{"formula": "monoclinic Li₂Ti₃VN₆", "sg": "C2/m, no. 12", "xc": "PBEsol", "volume [Å³ per atom]": 8.8}
{"formula": "monoclinic Pd₅C₃Bi", "sg": "C2, no. 5", "xc": "r²SCAN", "formation energy [eV per atom]": -0.10}
{"formula": "trigonal YMnO₂(BO₃)", "sg": "P3, no. 143", "xc": "r²SCAN+U", "volume [Å³ per atom]": 10.8}
{"formula": "KTlBiF6", "sg": "Pc", "xc": "GW (G0W0 from HSE06)", "theoretical band gap [eV]": 5.33}
{"formula": "monoclinic GdGaO₂", "sg": "P2₁, no. 4", "xc": "r²SCAN", "remark": "the magnetic order is undecided", "net magnetic moment [μB per atom]": 0.00}
{"formula": "rhombohedral YTiN₂", "sg": "R3̄m, no. 166", "xc": "r²SCAN", "net magnetic moment [μB per atom]": 0.00}
{"formula": "OI-TiO2", "sg": "Pbca", "xc": "r²SCAN", "volume [Å³ per atom]": 9.2, "experiment": "volume = 10.72 Å³/atom (diffraction)"}
{"formula": "orthorhombic Sr₄HfTiO₈", "sg": "Cmmm, no. 65", "xc": "r²SCAN", "volume [Å³ per atom]": 14.4}
{"formula": "trigonal LaF (lanthanum monofluoride)", "sg": "P3̄m1, no. 164", "xc": "r²SCAN", "formation energy [eV per atom]": -2.97}
{"formula": "T-lanthanum cuprate", "sg": "I4/mmm, no. 139", "xc": "r²SCAN+U", "largest atomic moment [μB]": 0.60, "magnetisation [T]": 0.00, "lead of parallel spins over the best other order [meV per magnetic atom]": -185, "experiment": "La2CuO4 (Cmce): ordered moment = 0.5 μB (for Cu, neutron diffraction)"}
{"formula": "hexagonal HfNbMn₃Fe", "sg": "P6₃mc, no. 186", "xc": "r²SCAN", "shear modulus [GPa]": 88, "Young's modulus [GPa]": 211}
{"formula": "monoclinic Na₂TeO₃ (sodium tellurite)", "sg": "P2₁/c, no. 14", "case": "(012) surface", "xc": "r²SCAN", "surface energy [J/m²]": 0.30}
{"formula": "cubic PaFe₂Al", "sg": "Fm3̄m, no. 225", "xc": "r²SCAN", "shear modulus [GPa]": 63, "Young's modulus [GPa]": 162}
{"formula": "orthorhombic PtIr₂O₆", "sg": "Pmn2₁, no. 31", "xc": "r²SCAN", "density [g/cm³]": 11.70, "energy above competing phases [meV/atom]": 3, "cohesive energy [eV/atom]": 4.95, "states at Fermi level [per eV per atom]": 0.32}
{"formula": "cubic MnCo₃", "sg": "Fm3̄m, no. 225", "xc": "r²SCAN", "density [g/cm³]": 8.36, "cohesive energy [eV/atom]": 4.45, "states at Fermi level [per eV per atom]": 0.652}
{"formula": "tetragonal Rh₂BeAl", "sg": "P4/mmm, no. 123", "xc": "r²SCAN", "net magnetic moment [μB per atom]": 0.00}
{"formula": "trigonal MnFe₆In₄SnO₁₈(112̄0) slab", "sg": "P312, no. 149", "xc": "r²SCAN+U", "surface energy [J/m²]": 1.20}
{"formula": "cubic Na₆BaI₈", "sg": "Fm3̄m, no. 225", "xc": "r²SCAN", "formation energy [eV per atom]": -1.57}
{"formula": "tetragonal Ta₂₄Os₅Au₃(110) slab", "sg": "P4/mmm, no. 123", "xc": "r²SCAN", "surface energy [J/m²]": 2.60}
{"formula": "RuSiO4", "sg": "I41md", "xc": "r²SCAN", "density [g/cm³]": 5.83, "energy above competing phases [meV/atom]": 134, "cohesive energy [eV/atom]": 5.69}
{"formula": "monoclinic V₂O₅ (vanadium pentoxide)", "sg": "Cm, no. 8", "xc": "HSE06", "theoretical band gap [eV]": 1.21, "experiment": "V2O5 (Pmmn): band gap = 2.23 eV"}
{"formula": "hexagonal Ca₂Si (dicalcium silicide)", "sg": "P6̄2m, no. 189", "xc": "HSE06", "theoretical band gap [eV]": 0.38, "experiment": "Ca2Si (Pnma): band gap = 0.9 eV (298 K, from conductivity slope or optical absorption edge, not stated which)"}
{"formula": "orthorhombic Mn₂FeAl₈", "sg": "Cmcm, no. 63", "xc": "r²SCAN", "largest atomic moment [μB]": 2.27, "magnetisation [T]": 0.17, "size of the spin polarisation at Fermi level [%]": 46}
{"formula": "rhombohedral Cs₃Na₂Al₃TiF₁₈", "sg": "R3m, no. 160", "xc": "r²SCAN", "theoretical least direct gap [eV]": 5.17}